crystal, symmetry, method, result, experiment
PtCu6Ag, P4/mmm, r²SCAN, D(EF) with spin-orbit interaction 0.24 per eV per atom, -
ZrCl2, P-1, r2SCAN+rVV10, shear modulus μ 22.7 GPa; Young modulus 55.5 GPa; Poisson ratio (ν) 0.22; crystallographic density Dx 3.80 g cm⁻³; bulk modulus 32.6 GPa; A^U 0.46, -
Ga₂NiHo, Cmcm, r²SCAN, product of resistivity and electron mean free path along the least favourable axis 23.3 ×10⁻¹⁶ Ω m², -
PdCa₃Ba, Pm3̄m, r²SCAN, "plasma frequency 2.83 eV; vF,rms 4.03 ×10⁵ m/s; product of electrical resistivity ρ and carrier mean free path λ 27.2 ×10⁻¹⁶ Ω m²; transport spin polarization -14 %", -
PaTlKI₆, P3̄1c, r2SCAN+rVV10, average volume of potassium atoms by Bader partitioning 22.7 Å³; average volume of thallium atoms by Bader partitioning 34.1 Å³; average volume of protactinium atoms by Bader partitioning 22.5 Å³; average volume of iodine atoms by Bader partitioning 55.5 Å³, -
Hf₃GeC, Cmcm, r²SCAN, imaginary part of the interband dielectric function at 0.5 eV 38; imaginary part of the interband dielectric function at 0.75 eV 22; imaginary part of the interband dielectric function at 1 eV 14; imaginary part of the interband dielectric function at 1.25 eV 16; imaginary part of the interband dielectric function at 1.5 eV 17; imaginary part of the interband dielectric function at 2 eV 13, -
Ba2Au4Sn3Bi, P-4m2, r²SCAN, "unscreened Drude plasma energy 4.19 eV; minimum principal-axis bare plasma energy ħω_p,min 2.80 eV; lowest-energy plasmon 10.89 eV; −ε′/ε″ (633 nm) 0.29; solar energy absorption of an opaque layer 39 %; visible transmittance T_vis at a film thickness of 10 nm 34 %", -
Tm₄Si₂O₇S₃, I4₁/amd, r²SCAN, cell volume per atom 13.9 Å³/atom, volume = 14.05 Å³/atom (diffraction)
Ga₂V₂Zr, I4/mmm, r²SCAN, "lightness (L*) 79; a* coordinate in CIELAB color space 0.00; CIELAB b* 1; CIE 1976 a,b chroma 1", -
Rb₄CsP₄, C2/m, r2SCAN+rVV10, electron density-of-states effective mass 1.6 m0; 300 K effective density of conduction-band states NC 5.2e+19 cm^-3; E(next same-spin CB) − E(lowest CB) 1.11 eV; effective mass of holes 1.6 m0; density-of-states mass md* for holes 2.8 m0; hole effective density of states (Nv) at 300 K 1.2e+20 cm^-3, -
ZnCo₈Zr₃, R3m, r²SCAN, principal component of the electric field gradient at the zinc site -0.26 ×10²¹ V/m²; quadrupole asymmetry parameter for zinc 0.00; Zn quadrupolar coupling constant CQ (absolute value) 0.776 MHz; highest NQR transition frequency for Zn 0.233 MHz, -
olivine-type sodium tetrachlorozincate, -, HSE, theoretical Eg (direct) 6.14 eV; theoretical Eg (with SOC) 6.11 eV, -
Pt₂NiSe₄, Fd3̄m, r²SCAN, volume-normalized absorption cross section of a small nanosphere in water (400–700 nm) 20 μm²/μm³; volume-normalized absorption cross section of a small nanosphere in water (700–1350 nm) 3.6 μm²/μm³, -
V₂Y₅O₁₂, C2/m, r2SCAN+U, largest local spin moment inside an integration sphere 0.42 μB, -
CuEu, Pm3̄m, r²SCAN, real relative permittivity (n² − k²) at 633 nm 2.9; imaginary dielectric function ε2(633 nm) 8.0, -
Fe₄CaAs₃, Pnma, r²SCAN, elastic stiffness C11 114 GPa; elastic stiffness C12 46.1 GPa; elastic stiffness C13 38.9 GPa; elastic stiffness C22 138 GPa; elastic stiffness C23 49.9 GPa; elastic stiffness C33 150 GPa, -
TiSnS2, P63/mmc, HSE, max. abs. magnetic moment per Ti atom (within atomic spheres) 0.56 μB, -
Ga₂Ni₂Y, I4/mmm, r²SCAN, "unscreened Drude plasma energy 5.92 eV; minimum principal-axis bare plasma energy ħω_p,min 4.49 eV; lowest-energy plasmon 13.96 eV; −ε′/ε″ (633 nm) 0.72; solar energy absorption of an opaque layer 35 %; visible transmittance T_vis at a film thickness of 10 nm 35 %", -
AuSn4As2, P-1, r2SCAN+rVV10, "unscreened Drude plasma energy 5.25 eV; minimum principal-axis bare plasma energy ħω_p,min 4.63 eV; lowest-energy plasmon 14.31 eV; −ε′/ε″ (633 nm) 0.43; solar energy absorption of an opaque layer 31 %; visible transmittance T_vis at a film thickness of 10 nm 17 %", -
CrNi₃Te₄, P4̄3m, r²SCAN, net magnetic moment μ 0.00 μ_B/atom, -
Re₆P₁₃, R3̄, HSE, theoretical Eg (with SOC) 0.00 eV, -
Zr₂BBi, P6₃/mmc, r²SCAN, real relative permittivity (n² − k²) at 633 nm -3.4; imaginary dielectric function ε2(633 nm) 21, -
SnAu₂Sc₂, P4/mbm, r²SCAN, avg. Bader charge (Sc) 1.65 e; avg. Bader charge (Au) -1.52 e; avg. Bader charge (Sn) -0.26 e, -
TiY₂Rb₃Te₆, C2/m, r2SCAN+rVV10, magnetization 0.028 T, -
MnGeO₄, Cmmm, r2SCAN+U, band gap pressure coefficient 31.1 meV/GPa; theoretical change in band gap per unit volumetric strain -7.72 eV; theoretical change in the smallest direct energy gap per unit volumetric strain -7.72 eV; d ln μ/d ln V of the magnetic moment μ 0.45; bulk modulus 248 GPa, -
AgYBaS₃, Cmcm, r²SCAN, E_f -1.91 eV/atom, -
Sr4Mn2O7, P21/c, r2SCAN+U, shortest Mn–O bond length 1.86 angstrom; shortest Sr–O bond length 2.48 angstrom, -
Sc2VRu5B2, P4/mbm, r²SCAN, cell volume per atom 13.0 Å³/atom, -
CoMn5(PO4)6, P1, r2SCAN+U, hole effective density of states (Nv) at 300 K 2.2e+20 cm^-3; splitting between the top valence band and the next same-spin band 0.20 eV; energy spacing ΔE between the α- and β-spin valence-band tops 0.24 eV, -
Sn₃FeZr₅, P6₃/mcm, r²SCAN, avg. spin mag. moment per Fe integration sphere 2.42 μB, -
magnesium indium oxide (MgIn₂O₄), Cm, r²SCAN, energy offset between the first and second valence bands 0.02 eV, -
ZrHf₂S, Cmcm, r²SCAN, imaginary part of the interband dielectric function at 3 eV 16; imaginary part of the interband dielectric function at 5 eV 8.7, -